* Zn₄Si₂O₇(OH)₂·H₂O (Imm2): revTPSS a-axis lattice constant 8.507 Å, lattice constant b 10.817 Å, unit cell dimension c 5.119 Å; vs experimental value: a = 8.37, b = 10.722, c = 5.118 Å (orthorhombic hemimorphite, single crystal, single-crystal X-ray diffraction, on the paper's own axes)
* CuAl2O4 (Fd-3m): BEEF-vdW spin magnetic moment μ_S on the copper atom 0.61 μ_B
* pyrochlore-type lanthanum zirconium oxide: revPBE+D3 formation energy -3.5 eV atom⁻¹; vs experimental value: formation enthalpy -4102 kJ/mol (powder, 298 K, high-temperature oxide melt drop solution calorimetry)
* Mn₃Sn (P6₃/mmc): r2SCAN (remark: in the listed cell's axes, as a mean over any domains of the calculated Cmcm structure) stiffness matrix element C11 126 GPa, stiffness matrix element C12 41.1 GPa, stiffness matrix element C13 41.4 GPa, stiffness matrix element C33 147 GPa, stiffness matrix element C44 38.1 GPa, stiffness matrix element C66 42.5 GPa; vs experimental value: C13 18.1 GPa (hexagonal kagome, antiferromagnetic, single crystal, 300 K, resonant ultrasound spectroscopy), C33 165.3 GPa (hexagonal kagome, antiferromagnetic, single crystal, 300 K, resonant ultrasound spectroscopy), C44 52 GPa (hexagonal kagome, antiferromagnetic, single crystal, 300 K, resonant ultrasound spectroscopy), C66 50.8 GPa (hexagonal kagome, antiferromagnetic, single crystal, 300 K, resonant ultrasound spectroscopy)
* modified-fluorite ruthenium oxide: PBEsol spin magnetic moment μ_S on the ruthenium atom 0.00 μ_B
* RbSe₂Tb (R3̄m), geometry optimized at the r²SCAN+rVV10 level: G0W0@PBE (remark: 4f levels left out) computed bandgap 3.3 eV
* 3R-copper(I) aluminate: revPBE+D3 electronic dielectric constant 5.65; vs experimental value: electronic permittivity 5.1 (single crystal, in the basal plane, fit to refractive-index dispersion from interference fringes)
* hydrated lime (Ca(OH)₂) (P3̄m1): RPBE formation energy -1.8 eV atom⁻¹; vs experimental value: formation enthalpy -986.1 kJ/mol (298.15 K, assessed experimental reference value)
* cadmium dichloride (CdCl₂) (R3̄m): HSE06 formation energy -1.2 eV atom⁻¹; vs experimental value: formation enthalpy -389 kJ/mol (298 K)
* monoclinic zinc diarsenide: r²SCAN+D3 formation energy -0.2 eV atom⁻¹; vs experimental value: formation enthalpy -7.6 kcal/mol, or -0.11 eV/atom (298 K)
* 211 MAX phase vanadium aluminium carbide: BEEF-vdW a-axis lattice constant 2.902 Å, unit cell dimension c 13.144 Å; vs experimental value: a = 2.914, c = 13.141 Å (polycrystal, powder X-ray diffraction)
* cubic ruthenium diselenide: PBE a-axis lattice constant 5.998 Å; vs experimental value: a = 5.935 Å (pyrite type, X-ray diffraction)
* Cs2ZnGe3Se8 (P212121): PBEsol a-axis lattice constant 7.540 Å, lattice constant b 12.567 Å, unit cell dimension c 17.635 Å; vs experimental value: a = 7.576, b = 12.619, c = 17.654 Å (293 K, diffraction, on the paper's own axes)
* MAX-phase GaNTi₂: MS2 stiffness matrix element C33 303 GPa, stiffness matrix element C44 132 GPa, stiffness matrix element C66 124 GPa
* AsCNb₂ MAX phase (P6₃/mmc): OFR2 volume per atom 14 Å^3/atom
* ThSi2 (P6/mmm): r²SCAN0 volume per atom 20 Å^3/atom; vs experimental value: volume 19.35 Å³/atom (diffraction)